Calculated properties

Q: What does r2SCAN+U+rVV10 give for Bi2VO4 (space group C2/c)?
A: The mean atomic volume is 17 Å³/atom.

Task: estimate the r2SCAN meta-GGA result for Bi4MnFe3O12 (space group Cc).
Answer: mean atomic volume 12 Å³/atom

Q: What does r2SCAN+U give for LaCuO3 (space group Pnma)?
A: The enthalpy of formation is -2.3 eV atom⁻¹.

Task: estimate the r2SCAN meta-GGA result for BiVO4 (space group P3_121).
Answer: mean atomic volume 16 Å³/atom
As measured, BiVO4 (Pbcn) has a volume of 13.51 Å³/atom (diffraction).

Q: What does r2SCAN meta-GGA give for Sr2MnOS3 (space group P1)?
A: The maximum atomic magnetic moment μ_max is 4.15 μ_B, the magnetic polarization J is 0.00 T and the energy gain of the FM state over the most stable alternative spin configuration is -60 meV per magnetic atom.

Task: estimate the diffusion Monte Carlo on cohesion (with LDA's fixed nodes) result for Be4SiC3 (space group R-3m).
Answer: DMC atomization energy per atom 5.16 eV atom⁻¹

Q: What does r2SCAN meta-GGA give for Cu9Ge (space group P-1)?
A: The enthalpy of formation is 0.0 eV atom⁻¹.

Task: estimate the r2SCAN meta-GGA result for Ba4TiTa3O12 (space group Im-3m).
Answer: maximum atomic magnetic moment μ_max 0.50 μ_B, magnetic polarization J 0.00 T, absolute value of the spin polarization at EF 0.00 % and energy gain of the FM state over the most stable alternative spin configuration -12 meV per magnetic atom

Task: estimate the r2SCAN meta-GGA result for Mn2PdPt (131) (space group Cmmm).
Answer: specific surface energy 1.9 J/m2

Q: What does r2SCAN+rVV10 give for Ag2SnTe3 (space group P-3m1)?
A: The mean atomic volume is 30 Å³/atom.

Task: estimate the LDA against the same structure result for LiLuO2 (space group I41/amd) (compare: structure).
Answer: total energy in the local density approximation minus that of the lower structure in the attempt's report 7 meV atom⁻¹

Q: What does r2SCAN+rVV10 give for PdS2O7 (110) (space group I4/m)?
A: The specific surface energy is 0.4 J/m2.

Q: What does r2SCAN meta-GGA give for Cu2MgSiTe4 (space group I-42m)?
A: The computed bandgap is 1.0 eV.

Task: estimate the r2SCAN+rVV10 result for Bi2MnSnS6 (space group Pnnm).
Answer: enthalpy of formation -0.5 eV atom⁻¹

Q: What does r2SCAN meta-GGA give for ScW2N5 (space group Cmcm)?
A: The density is 8.02 g/cm3, the energy relative to the most stable decomposition products is 60 meV atom⁻¹ and the E_coh is 6.33 eV atom⁻¹.

Task: estimate the HSE06 hybrid DFT result for Ba4IrO7 (space group C2).
Answer: computed bandgap 2.0 eV

Q: What does r2SCAN meta-GGA give for ScNi4Al3 (01-18) (space group R-3m) (nonmagnetic calculation)?
A: The specific surface energy is 1.6 J/m2.

Task: estimate the r2SCAN+rVV10 result for SrSn6 (space group R-3m).
Answer: density 5.58 g/cm3, energy relative to the most stable decomposition products 33 meV atom⁻¹, E_coh 3.48 eV atom⁻¹ and DOS(EF) 0.07 per eV per atom

Task: estimate the r2SCAN meta-GGA result for TiTa3C (space group Pmn21).
Answer: magnetic moment per atom 0.0 μ_B/atom

Task: estimate the HSE06 hybrid DFT result for ordered CdTe0.5Se0.5 (space group Pmc2_1).
Answer: computed direct band gap 1.44 eV

Q: What does r2SCAN+rVV10 give for In2SnO5 (space group P-1) (nonmagnetic calculation)?
A: The mean atomic volume is 12 Å³/atom.

Q: What does r2SCAN+U give for perovskite CdVO3 (space group Pnma)?
A: The mean atomic volume is 11 Å³/atom.

Q: What does the learned potential PET-MAD, at its own relaxed structure and not DFT's give for anatase HfO2?
A: The MLIP-relaxed volume is 14.05 Å³/atom, the formation energy ΔEf with structures relaxed and evaluated by a machine-learned interatomic potential is -3.757 eV atom⁻¹ and the ML-potential decomposition energy (negative if stable, all structures relaxed with the same potential) is 53 meV atom⁻¹.
Experimentally, HfO2 (P21/c) has a volume of 11.53 Å³/atom (diffraction). Experimentally, HfO2 (phase not stated) has a formation enthalpy of -271 kcal/mol (298 K).

Q: What does r2SCAN+U+rVV10 give for Cr2Ru2O11 (space group P-1)?
A: The enthalpy of formation is -1.3 eV atom⁻¹.